The (001) surface of La2Pd2AsPO2 (space group P4mm) (ending in As over 2 Pd and, on the other side, ending in La over 2 O, La and P) was studied in r2SCAN, where its mean surface energy equals 0.98 J/m² and its mean tensile surface stress averaged over directions equals -1.3 N/m.
A calcium interstitial in Ca4(CN2)N2 (space group #62) (in the growth that favours it most) was studied in r2SCAN with HSE06 band edges (remark: further charges may be stable), where its formation energy with Fermi level in mid gap equals 3.03 eV.
Ti4C3O (space group R-3m) was studied in r2SCAN, where its nearest neighbours (Ti–C) equals 2.06 Å and its nearest neighbours (Ti–O) equals 2.25 Å.
An indium-on-strontium antisite in double perovskite Sr2InNbO6 (space group #14) was studied in r2SCAN with HSE06 band edges, where its emission width at 300 K (hole capture at charge -1) equals 0.63 eV.
Dilute-limit Cr incorporation in Hf2C (space group #227) was studied in r2SCAN (remark: it replaces Hf; with a chemical potential of 0.0 eV for the replaced atom), where its heat of solution from its element equals 2.00 eV.
Within r2SCAN, the (120) surface of rubidium metavanadate (space group #57) (terminated by 2 O over O) is found to have a surface energy of 0.24 J/m2.
The sulfur-vacancy pair (S_P–V_Ga) in zinc-blende gallium phosphide was studied in HSE06, where its transition level above valence band (0/-1) equals 0.56 eV, its transition level below conduction band (0/-1) equals 1.68 eV, its transition level above valence band (-1/-2) equals 0.80 eV and its transition level below conduction band (-1/-2) equals 1.43 eV.
Within r2SCAN with HSE06 band edges, magnesium incorporated on the copper sublattice in Cu2InGaS4 (space group #82) (site 2c at 0 0.5 0.25, in the growth that favours it most) is found to have a formation energy with Fermi level in mid gap of 0.32 eV.
Within r2SCAN with HSE06 band edges, Al on Si's site in KBaYSi2O7 (space group P21/c) (site 4e at 0.33 0.73 0.38, in the growth that favours it most) is found to have a formation energy with Fermi level in mid gap of -0.06 eV.
Within HSE06, the carbon-silicon pair (C_O–Si_Zr) in monoclinic zirconia (space group #14) is found to have a metastable transition level above valence band (+2/+1) of 3.50 eV, a metastable transition level below conduction band (+2/+1) of 1.71 eV, a metastable transition level above valence band (+1/0) of 3.60 eV, a metastable transition level below conduction band (+1/0) of 1.60 eV, a metastable transition level above valence band (0/-1) of 3.43 eV and a metastable transition level below conduction band (0/-1) of 1.78 eV.
Within r2SCAN with HSE06 band edges, zirconium incorporated on the terbium sublattice in Tb3CuSiSe7 (space group #173) is found to have a zero phonon line (hole capture at charge 0) of 1.63 eV, a relaxation energy (hole capture at charge 0) of 0.24 eV, a mean phonon energy (hole capture at charge 0) of 20 meV, a lower bound on the Huang Rhys factor (hole capture at charge 0) of 11.9, a classical barrier to nonradiative capture (hole capture at charge 0) of 2.01 eV and an emission peak if radiative (hole capture at charge 0) of 1.39 eV.
In the lab, VS (P63/mmc) shows a volume of 14.21 Å³/atom (diffraction). vanadium monosulfide (space group #63) was studied in r2SCAN, where its volume equals 15.7 Å³/atom.